Computed values

According to GLLB-SC, CdI2-type GeI2 in P-3m1 (on the r2SCAN+rVV10 structure) has a calculated least direct gap of 3.09 eV. As measured, it has a band gap of 2.59 eV (optical measurement).
According to PBE+D3, chalcocyanite (CuSO<sub>4</sub>) has an energy of formation of -1.05 eV per atom. Experimentally, it has a formation enthalpy of -769.9 kJ/mol, or -1.33 eV/atom (orthorhombic, 298 K).
According to an optimally tuned hybrid with spin-orbit coupling, Tl<sub>2</sub>BiP<sub>2</sub>S<sub>7</sub> in C2/c (at the r2SCAN+rVV10 geometry) has a calculated least direct gap of 2.70 eV.
At the r2SCANh level, calcite CaCO<sub>3</sub> shows an isotropic shear modulus of 34.0 GPa, an isotropic Young's modulus of 89.8 GPa, an isotropic Poisson's ratio of 0.322, an elastic constant C11 of 162 GPa, an elastic constant C12 of 66.7 GPa and an elastic constant C13 of 61.4 GPa. In the lab, it shows a shear modulus of 32 GPa (calcite, isotropic polycrystal average), a Young's modulus of 88.3 GPa (polycrystal, pressed powder compact, 8 um particles, extrapolated to zero porosity, beam bending), a Poisson's ratio of 0.316 (calcite), a C11 of 149.4 GPa (calcite), a C12 of 55.78 GPa (calcite, single crystal, 300 K) and a C13 of 51.1 GPa (calcite).
According to vdW-DF3-opt2, Mn<sub>3</sub>Ta<sub>2</sub>O<sub>8</sub> in I4<sub>1</sub>/a (remark: in its own antiferromagnetic order) has a net moment of 0.00 μB per atom.
According to LAK, Gd(NO<sub>3</sub>)(OH)<sub>2</sub> in P2<sub>1</sub> has a volume of 10.1 Å³ per atom. As measured, Gd(NO3)(OH)2 (P21) has a volume of 10.11 Å³/atom (296 K, diffraction).
According to r2SCAN+D3, corundum-type Mg4Ta2O9 in P-3c1 has a highest phonon at Γ with LO-TO splitting of 825 cm⁻¹.
At the optB88-vdW level, Pb<sub>2</sub>Nb<sub>2</sub>O<sub>3</sub>(SeO<sub>3</sub>)<sub>4</sub> in C2/c shows a lattice constant a of 26.803 Å, a lattice constant b of 7.042 Å, a lattice constant c of 7.714 Å and a cell angle β of 94.03 degrees.
At the MS2 level, tetragonal zircon BiVO<sub>4</sub> shows a lattice constant a of 7.312 Å and a lattice constant c of 6.412 Å. When it is measured, a = 7.303, c = 6.584 Å (diffraction).
At the vdW-DF2 level, C40 NbSi<sub>2</sub> in P6<sub>2</sub>22 shows a lattice constant a of 4.932 Å and a lattice constant c of 6.702 Å. Experimentally, NbSi2 (P6222) has a = 4.79, c = 6.59 Å.
At the HLE17 level, BaV<sub>2</sub>O<sub>6</sub>·H<sub>2</sub>O in P2<sub>1</sub>2<sub>1</sub>2<sub>1</sub> (structure from r2SCAN relaxation) shows a calculated band gap of 3.21 eV.
According to vdW-DF3-opt2, stibnite (Sb<sub>2</sub>S<sub>3</sub>) has an elastic constant C33 of 56.0 GPa, an elastic constant C44 of 31.6 GPa and an elastic constant C66 of 8.5 GPa.
At the r2SCAN+D4 level, spodumene (LiAlSi<sub>2</sub>O<sub>6</sub>) shows a volume of 9.7 Å³ per atom. Measurements on LiAlSi2O6 (C2/c) find a volume of 9.71 Å³/atom (54 K, diffraction).
At the r2SCANh level, NiTa2O6 in P42/mnm shows a calculated band gap of 4.12 eV.
According to revPBE, Co<sub>3</sub>O<sub>4</sub> in Fd-3m has a spin moment of Co of 2.18 μB. Measurements on it find an ordered moment of 3.25 μB (for Co, 4.2 K, Co2+ site).
At the vdW-DF-cx level, chalcopyrite CuGaS<sub>2</sub> in I-42d (remark: without LO-TO splitting) shows a top optical phonon of 354 cm⁻¹. As measured, it has a highest zone-centre phonon of 372 cm⁻¹ (chalcopyrite, Raman spectroscopy).